## NaPd3O4 (space group Pm-3n), neutral Na-on-Pd antisite, 32-atom cell
r²SCAN results
mean outward shift of the defect site's first shell of neighbours: 0.112 Å
largest shift of a host atom: 0.112 Å

## (100)-oriented TiVO4 surface (space group Cmmm, orthorhombic), t_film = 9.7 Å
GGA-PBE results
density of states within about 0.2 eV of the Fermi level: 0.325 states/eV per atom
spin polarisation near the Fermi level: 97.00 %
largest spin moment on one atom: 0.968 μB

## (11-20)-oriented InGaPSb surface (space group P3m1, trigonal), t_film = 8.5 Å
GGA-PBE results
mean distance to the nearest neighbour: 2.522 Å
distance between the film's outermost nuclei: 7.682 Å
shortest distance between two atoms: 2.375 Å

## LiAg (space group R-3m, rhombohedral)
MACE-MPA-0 (machine-learned potential) results
volume: 16 Å³ per atom
lab value: LiAg (Pm-3m): volume 15.90 Å³/atom (diffraction)

## Li2NbBiO6 (space group R3, rhombohedral), neutral missing Li atom (site 2 of 2), calculated in a cell of 40 atoms
GGA-PBEsol results
net spin moment of the cell: 0.999 μB
largest spin moment on one atom: 0.149 μB

## (010)-oriented orthorhombic ZnSiN2 surface (space group Pna21, orthorhombic), t_film = 12.5 Å
MACE-MPA-0 (machine-learned potential) results
surface energy: 2.1 J/m²

## (0001)-oriented CaMg2Sb2 surface (space group P-3m1, trigonal), t_film = 14.9 Å
PET-OMAD-S (machine-learned potential) results
surface energy: 0.6 J/m²

## Fe2TaVO8 (space group Amm2)
r²SCAN results
mean distance from Ta to its 4 nearest neighbours: 1.854 Å

## (100)-oriented rutile-type SiO2 surface, t_film = 14.8 Å
BKS (force field) results
surface energy: 3.0 J/m²
lab value: SiO2 (amorphous): mean surface energy 0.259 J/m² (296 K, heat of solution)

## PtIr (space group R-3m)
GGA-PBEsol results
volume: 15 Å³ per atom

## Na2MnCl4 (space group Pbam), (010) surface, 18.1 Å film
revPBE results
remark: doubtful: it includes the strain energy of another functional's geometry
surface energy: 0.2 J/m²

## CrAsBr (space group P3m1, trigonal), freestanding sheet, 1 ML
rev-vdW-DF2 results
largest spin moment on one atom: 2.453 μB